Calculated properties

Within HSE, Ba8S15Sn4 (Pca21) (structure relaxed with r2SCAN+rVV10) is found to have a calculated band gap of 2.8 eV. In experiments on it, the band gap is 2.31 eV (orthorhombic).
Within GGA-PBE, spinel Co3O4 is found to have a calculated band gap of 0.3 eV.
Cd2SiO4 (Fddd) was studied in SCAN, where its calculated band gap equals 2.1 eV.
Within vdW-DF3-opt2, wolframite-type MgO4W (P2/c) is found to have a calculated band gap of 3.3 eV. In the lab, it shows a band gap of 4.06 eV (wolframite, monoclinic).